Computed values

formula & symmetry & experiment & method & remark & net spin moment [μB per atom] \\
\hline
spinel CdCr2S4 & Fd-3m & saturation moment per atom = 0.8286 μB (single crystal, 4.5 K, SQUID magnetometry at 1 T) & PBEsol & - & 0.86 \\
cubic Gd2O3 & - & - & revPBE & - & 0.00 \\
K2Mn(SO4)2·2H2O & P-1 & - & revTPSS & in its own antiferromagnetic order & 0.00 \\
Co2MnSn & Fm-3m & saturation moment per atom = 1.225 μB (polycrystal, 4.2 K, magnetisation at 70 kOe) & B3LYP & in its own antiferromagnetic order & 0.00 \\
magnetoplumbite-type BaFe12O19 & - & saturation moment per atom = 0.622 μB (hexagonal, low temperature) & B3LYP & - & 0.62 \\
Ba3NiTa2O9 & P-3m1 & - & r2SCAN & in its own antiferromagnetic order & 0.00 \\
Ni3P & I-4 & - & HSE06+D3 & - & 0.20 \\
Mn2O3 & Pbca & - & PBEsol & in its own antiferromagnetic order & 0.00 \\
Heusler Pd2HfIn & - & - & r2SCAN+rVV10 & - & 0.00 \\
CrAs & Pnma & CrAs (zincblende, F-43m): saturation moment per atom = 1.5 μB (film, 300 K, epitaxial on GaAs(001), field in plane, SQUID magnetometry) & optB88-vdW & in its own antiferromagnetic order & 0.00 \\
1T-VSe2 & P-3m1 & - & revTPSS & - & 0.23 \\
Mn2Al3Si3O11(OH)3 & P21/m & - & optB86b-vdW & in its own antiferromagnetic order & 0.00 \\
Y5Pb3 & P63/mcm & - & MS2 & - & 0.00 \\
ZnMn2O4 & I41/amd & - & r2SCAN+D4 & in its own antiferromagnetic order & 0.00 \\
L21 Ni2HfAl & - & - & r2SCAN & - & 0.00 \\
gamma-Ni & - & saturation moment per atom = 0.6 μB (fcc) & LAK & - & 0.85 \\
B2 CoAl & - & - & revTPSS & - & 0.00 \\
La3Ni & Pnma & - & r2SCAN+D4 & - & 0.00 \\
rutile CrO2 & P42/mnm & saturation moment per atom = 0.667 μB (tetragonal, low temperature) & HSE06 & - & 0.67 \\
pyrite-type MnTe2 & Pa-3 & - & LDA & in its own antiferromagnetic order & 0.00 \\
spinel MnV2O4 & - & saturation moment per atom = 0.293 μB (spinel, 4 K) & RPBE & - & 0.14 \\
PbO-type FeTe & - & - & LDA & in its own antiferromagnetic order & 0.00 \\
CsCl-type ZrIr & - & - & LDA & - & 0.00 \\
alpha-MnMoO4 & - & - & vdW-DF2 & in its own antiferromagnetic order & 0.00 \\